Mg6MnO8 (Fm-3m): calculated and measured properties

### Lattice constant a
| source | value | notes |
|---|---|---|
| PBEsol | 8.365 Å | calculated |
| HSE06 | 8.359 Å | calculated |
| PBE | 8.457 Å | calculated |
| r²SCAN | 8.363 Å | calculated |
| measured | 8.382 Å | powder |
| measured | 8.381 Å | ordered defect rock salt, cubic |
| measured | 8.38 Å | ordered defect NaCl superlattice, cubic |